nickel(II) orthosilicate olivine was studied in r2SCAN meta-GGA, where its shear modulus equals 80 GPa and its Young's modulus equals 206 GPa. Experimentally, it has a shear modulus of 79.5 GPa (Brillouin spectroscopy).
LaWO4 in P2/c was studied in r²SCAN+U, where its shear modulus equals 56 GPa and its Young's modulus equals 149 GPa.
Within r2SCAN meta-GGA, the (110) surface of A15 Nb3Sn in Pm-3n is found to have an adsorption energy of whole H2O in r2SCAN of -1.13 eV.
Within HSE06 hybrid DFT, hatchite (TlAgPbAs2S5) is found to have a calculated least direct gap of 2.42 eV and a calculated band gap with spin-orbit coupling of 2.09 eV.
Within r²SCAN+rVV10, TiS5 in Cmcm is found to have a formation energy of -0.7 eV per atom.
the (221) Zr4CuGe surface in P4/mcc was studied in r2SCAN meta-GGA, where its surface energy equals 1.9 J/m².
Within r²SCAN+rVV10, AgVAs2Se6 in P1 is found to have a formation energy of -0.3 eV per atom.
Cu2CdSnSe3S in Cm was studied in r2SCAN meta-GGA, where its net magnetic moment equals 0.0 μB per atom.